{"compound": "ReB3", "space_group": "P-6m2", "method": "GGA-PBEsol", "volume [Å³/atom]": 8}
{"compound": "Li2PdH3", "space_group": "Cmcm", "method": "r²SCAN", "volume [Å³/atom]": 8}
{"compound": "K2TlGaSn4", "space_group": "Cc", "method": "r²SCAN", "volume [Å³/atom]": 31}
{"compound": "BaThV2O6", "space_group": "P2_1/m", "method": "r2SCAN+U", "volume [Å³/atom]": 12}
{"compound": "Sb4Te3", "space_group": "P-3m1", "method": "r2SCAN+rVV10", "volume [Å³/atom]": 34, "expt.": "Sb4Te3 (R-3m): volume = 31.50 Å³/atom (293 K, diffraction)"}
{"compound": "ordered Cd0.5Zn0.5Sb", "space_group": "P2_1/c", "method": "r²SCAN", "volume [Å³/atom]": 27}
{"compound": "La3Ti4Si2N11", "space_group": "P4bm", "method": "revTPSS", "volume [Å³/atom]": 14}
{"compound": "Cs6Sr2Si2S8IBr", "space_group": "P2_1", "method": "r²SCAN", "volume [Å³/atom]": 35}
{"compound": "CeHfAsO6", "space_group": "P312", "method": "r²SCAN", "volume [Å³/atom]": 13}
{"compound": "CuInSn2S4", "space_group": "P2_1", "method": "r2SCAN+rVV10", "volume [Å³/atom]": 24}
{"compound": "Ge3AsP3", "space_group": "Pnma", "method": "HSE06", "volume [Å³/atom]": 28}
{"compound": "LiAuGe2Cl6", "space_group": "Pa-3", "method": "r²SCAN", "volume [Å³/atom]": 26}
{"compound": "Zn2AsI", "space_group": "I-42d", "method": "r²SCAN", "volume [Å³/atom]": 27}
{"compound": "LiVO3", "space_group": "R3c", "method": "r²SCAN", "volume [Å³/atom]": 9}
{"compound": "Mg2ZnP2", "space_group": "P3m1", "method": "r²SCAN", "volume [Å³/atom]": 18}
{"compound": "Fe5Ni3", "space_group": "Cmmm", "method": "r²SCAN", "volume [Å³/atom]": 11}
{"compound": "TlAu3S2", "space_group": "Ima2", "method": "r²SCAN", "volume [Å³/atom]": 24}
{"compound": "CdI", "space_group": "P6_3/mmc", "method": "HSE06+D3", "volume [Å³/atom]": 36}
{"compound": "Y4InTe3", "space_group": "Cmmm", "method": "r2SCAN+rVV10", "volume [Å³/atom]": 29}
{"compound": "TiGe7O16", "space_group": "P2", "method": "r²SCAN", "volume [Å³/atom]": 9}
{"compound": "GaSbTe", "space_group": "R-3m", "method": "HSE06+D3", "volume [Å³/atom]": 29}
{"compound": "RbBaTiTaO6", "space_group": "R3m", "method": "r²SCAN", "volume [Å³/atom]": 13}
{"compound": "YMo(BO3)2", "space_group": "R-3", "method": "r²SCAN", "volume [Å³/atom]": 11}
{"compound": "ThRhPd2", "space_group": "P4/mmm", "method": "r2SCAN+rVV10", "volume [Å³/atom]": 18}
{"compound": "LiY2TaO6", "space_group": "P2_1/c", "method": "HSE06", "volume [Å³/atom]": 12}
{"compound": "BaAu12", "space_group": "Fm-3c", "method": "r²SCAN", "volume [Å³/atom]": 21}
{"compound": "Be2GeSiP4", "space_group": "I-4", "method": "r²SCAN", "volume [Å³/atom]": 17}
{"compound": "BiAuTe2", "space_group": "R3m", "method": "GGA-PBEsol", "volume [Å³/atom]": 32}
{"compound": "Mg2AgIn", "space_group": "P4/mmm", "method": "r²SCAN", "volume [Å³/atom]": 20}
{"compound": "Dy5Ga2Sn9", "space_group": "Immm", "method": "r²SCAN", "volume [Å³/atom]": 25}
{"compound": "Cs4SnBr6", "space_group": "R-3c", "method": "r²SCAN", "volume [Å³/atom]": 43}
{"compound": "kesterite Ag2ZnSiSe4", "method": "r²SCAN", "volume [Å³/atom]": 24}